With PET-OMat-S (machine-learned potential), we obtain for La₄PdPt₃Si₄ [P1, No. 1] (Cm ordered phase) an average volume per atom of 22.4 Å^3/atom. Calculations on CaMg₂Ag₄ [I4/mmm, No. 139] with PBEsol yield an average volume per atom of 19.7 Å^3/atom. With PBEsol, we obtain for orthorhombic MnAl₆ (under uniaxial strain of -0.75% in the [001] direction) an average volume per atom of 15.0 Å^3/atom. With PET-OMAD-S (machine-learned potential), we obtain for post-perovskite MgGeO3 [Cmcm] (at 4 GPa) an average volume per atom of 9.0 Å^3/atom. Experimentally, MgGeO3 (C2/c) at ambient pressure has a volume of 10.88 Å³/atom (293 K, diffraction). Calculations on BaBF₅ [Pmn2₁, No. 31] (+1.5% (001) biaxial strain) with PET-OMat-S+D3(BJ) (machine-learned potential) yield an average volume per atom of 14.3 Å^3/atom. With r2SCAN, we obtain for cubic CoGe (+0.75% (111) biaxial strain) an average volume per atom of 12.1 Å^3/atom. With PBEsol, we obtain for Zr₅CdPb₃ [P6₃/mcm, No. 193] an average volume per atom of 21.9 Å^3/atom. With WC, we obtain for GeSi₅N₈ [F4̄3m, No. 216] an average volume per atom of 8.7 Å^3/atom. Calculations on CsBe₄As₃ [P4/mmm, No. 123] (under uniaxial strain of -1.5% in the [001] direction) with PBEsol yield an average volume per atom of 18.1 Å^3/atom. Calculations on cubic ZrN with PBEsol yield an average volume per atom of 11.8 Å^3/atom. Experiment gives ZrN (Fm-3m) a volume of 11.99 Å³/atom (diffraction). Calculations on C₆H₃F₅O₃Se [P1̄, No. 2] (pressure: 1 GPa) with rVV10 yield an average volume per atom of 10.7 Å^3/atom. With PET-OMAD-S (machine-learned potential), we obtain for GaSb [Pa-3] (-0.8% biaxial strain in the (111) plane) an average volume per atom of 25.8 Å^3/atom. Calculations on FeIr₄In₃ [P4/mmm, No. 123] (-1.2% (001) biaxial strain) with GAM (remark: doubtful: it relaxed to a cell whose proportions differ from the given one's by over 8%) yield an average volume per atom of 16.4 Å^3/atom. Calculations on C₄H₅IN₂O [P1̄, No. 2] (pressure: 8 GPa) with rVV10 yield an average volume per atom of 9.1 Å^3/atom. In the lab, C4H5IN2O (P-1) at ambient pressure shows a volume of 12.42 Å³/atom (296 K, diffraction). Calculations on Ta₂VWN₄ [P3m1, No. 156] with r2SCAN yield an average volume per atom of 10.1 Å^3/atom. With r2SCAN+D3(BJ), we obtain for CH3N3O2S [P-1] an average volume per atom of 11.1 Å^3/atom. Experiment gives it a volume of 11.45 Å³/atom (120 K, diffraction). Calculations on C3H9Br2IS [C2/c] with PBEsol yield an average volume per atom of 15.3 Å^3/atom. As measured, it has a volume of 15.46 Å³/atom (293 K, diffraction). Calculations on VNiSi [Pnma, No. 62] (under uniaxial strain of -1.2% in the [001] direction) with MACE-MPA-0 (machine-learned potential) yield an average volume per atom of 12.1 Å^3/atom. Calculations on Ag2CdGeS3Te [Cm] with PET-OMAD-S (machine-learned potential) yield an average volume per atom of 24.1 Å^3/atom. With GFN1-xTB (tight binding), we obtain for WMoSSe3 [Pm] (remark: doubtful: it relaxed to a cell whose proportions differ from the given one's by over 8%) an average volume per atom of 18.7 Å^3/atom. Calculations on FeP2S4 [C2/m] with PBEsol yield an average volume per atom of 15.9 Å^3/atom. Calculations on α-SrSi₂ with r2SCAN yield an average volume per atom of 23.3 Å^3/atom. Experiment gives it a volume of 23.26 Å³/atom (diffraction). Calculations on Ca4CdSn2 [R-3m] (at 4 GPa) with PBEsol yield an average volume per atom of 27.4 Å^3/atom. Calculations on CdZr₃O [Cmcm, No. 63] with HSE06 yield an average volume per atom of 18.1 Å^3/atom. With r2SCAN, we obtain for Ge₂Si [I4/mmm, No. 139] (starting from the I4/mmm structure) an average volume per atom of 19.2 Å^3/atom. Calculations on C₄H₉NO₂Se [P1̄, No. 2] with r2SCAN+D3(BJ) yield an average volume per atom of 8.9 Å^3/atom. Calculations on CO₂ [Pbcn, No. 60] (pressure: 6 GPa) with HSE06+D3 yield an average volume per atom of 11.3 Å^3/atom. Measurements on CO2 (Pa-3) at ambient pressure find a volume of 14.82 Å³/atom (150 K, diffraction). With r2SCAN, we obtain for Ga₆AlAsSb₆ [R3m, No. 160] (pressure: 2 GPa) an average volume per atom of 27.2 Å^3/atom. Calculations on Sc₆SiC [P2/m, No. 10] with PBEsol yield an average volume per atom of 21.2 Å^3/atom. With r2SCAN, we obtain for HfNb₂WC₃ [R3m, No. 160] (pressure: 6 GPa) an average volume per atom of 12.2 Å^3/atom. Calculations on B2 NiMn [Pm-3m] (+0.5% biaxial strain in the (001) plane) with OFR2 yield an average volume per atom of 11.9 Å^3/atom. Experimentally, unstrained NiMn (Pm-3m) has a volume of 13.23 Å³/atom (diffraction). With PBEsol, we obtain for Y₂CoNi₄Si₃ [P4̄m2, No. 115] an average volume per atom of 14.4 Å^3/atom.